AgCu2Al in Imm2 was studied in EAM (force field), where its B$_0$ equals 116 GPa.
Within DFT-PBE, monoclinic PtPdSi$_2$ (platinum palladium silicide) in P2$_1$/m is found to have an electronic density of states near the Fermi level (within about 0.2 eV) of 0.267 states/eV per atom.
Within DFT-r2SCAN, monoclinic VRuS$_4$ (vanadium ruthenium sulfide) in P2$_1$/c (at 5 GPa) is found to have a net spin moment of 0.50 μB/atom.
trigonal selenium in P3$_2$21 was studied in DFT-PBEsol, where its crystal density equals 5.488 g/cm³, its average nearest-neighbor distance equals 2.443 angstrom, its cell parameter a equals 4.018 angstrom, its c lattice constant equals 5.127 angstrom and its ⟨d$_{NN}$⟩ (Se site, 2-fold coordination) equals 2.443 angstrom. As measured, it has a density of 4.79 g/cm³ (α, blue, hexagonal, 293 K) and a = 4.36 Å (hexagonal, 298 K).
Within SevenNet-0 (machine-learned potential), trigonal MgHg$_2$S$_2$Se in P3m1 is found to have a B$_0$ of 44 GPa.
cubic RbHgF$_3$ (rubidium mercury fluoride) in Pm$\bar{3}$m (+3% biaxial strain in the (001) plane) was studied in HSE06@PBE, where its calculated min. direct gap equals 4.634 eV.
SiGe in Pmma (+0.5% biaxial strain in the (001) plane) was studied in DFT-PBE, where its lowest optical-branch frequency at the BZ center (negative for an imaginary mode) equals 97.92 cm⁻¹.
GeSi2N4 in Pm (-1% biaxial strain in the (100) plane) was studied in HSE06@PBE, where its calculated band gap equals 5.35 eV.
orthorhombic ordered Cd$_{0.4}$Zn$_{0.6}$O in Immm (at 4 GPa) was studied in MACE-MPA-0 (machine-learned potential), where its cell volume per atom equals 11.7 Å³ per atom.
wurtzite lithium fluoride was studied in DFT-PBEsol, where its cell volume per atom equals 10.0 Å³ per atom. In experiments on LiF (Fm-3m), the volume is 8.17 Å³/atom (diffraction).
h-BN in P63/mmc (+1.5% biaxial strain in the (0001) plane, other dimensions held) was studied in rev-vdW-DF2, where its strain energy equals 12.81 meV per atom and its direction-averaged in-plane stress σ$_{ip}$ (positive for tension) equals 15.10 GPa.
Within SCAN, rhombohedral RuCoSi$_4$ (ruthenium cobalt silicide) in R$\bar{3}$m (remark: doubtful: it includes the strain energy of another functional's geometry) is found to have a ΔE$_f$ of -0.34 eV per atom.
Within LAK, a nanosheet of ordered Sb$_2$Se$_{1.5}$Te$_{1.5}$ (remark: doubtful) is found to have an electron affinity χ of 3.96 eV.
monoclinic Sc$_2$In$_2$AlGaN$_6$ in Pm (+1% biaxial strain in the (010) plane) was studied in DFT-PBE, where its cell volume per atom equals 11.4 Å³ per atom.
Within DFT (LDA), Pb2BiNbO6 in P4/mmm (at 4 GPa) is found to have an electronic density of states near the Fermi level (within about 0.2 eV) of 0.229 states/eV per atom.
monoclinic silica in Cc was studied in BKS (force field) (remark: doubtful: it relaxed to a cell whose proportions differ from the given one's by over 8%), where its cell volume per atom equals 14.6 Å³ per atom. Experiment gives it a volume of 14.65 Å³/atom (diffraction).
rhombohedral SrAg$_4$AsBi in R3m was studied in SCAN, where its calculated band gap equals 0.00 eV.
cubic Zr-Rh compound ZrRh in Pm$\bar{3}$m was studied in DFT-PBE, where its electronic density of states near the Fermi level (within about 0.2 eV) equals 0.958 states/eV per atom and its average Fermi velocity equals 5.429 10⁵ m/s.
Within HSE06@PBE, a sheet of HfZrSiGeTe8 (+1% uniaxial strain along a shortest lattice vector) is found to have a valence band maximum below the vacuum level of 5.10 eV.
Within PBE+D3(BJ), trigonal WMo2ReS8 in P3m1, trigonal ((0001)-plane biaxial strain: +1.2%) is found to have a cell parameter a of 3.186 angstrom, a c lattice constant of 23.89 angstrom, a crystal density of 6.470 g/cm³, an average nearest-neighbor distance of 2.405 angstrom, a min. Mo–1NN distance of 2.408 angstrom and a first-shell Mo bond distance (max.) of 2.409 angstrom.
Within PBE+D3(BJ), trigonal NbWS$_2$Te$_2$ in P3m1 (+0.5% uniaxial strain along [1-100]) is found to have a cell volume per atom of 21.5 Å³ per atom.
Within PET-MAD-S 1.6+D3(BJ) (machine-learned potential), monoclinic Zn$_6$STe$_5$ in Cm (remark: without LO-TO splitting) is found to have a highest-frequency Γ mode without LO–TO splitting of 290 cm⁻¹.
Within DFT-r2SCAN, tetragonal HfZrSn$_2$O$_8$ (hafnium zirconium tin oxide) in I$\bar{4}$ (remark: doubtful: it includes the strain energy of another functional's geometry) is found to have a ΔE$_f$ of -2.82 eV per atom.
A nanosheet of MgGeI$_4$ was studied in PW91, where its valence band maximum below the vacuum level equals 5.81 eV.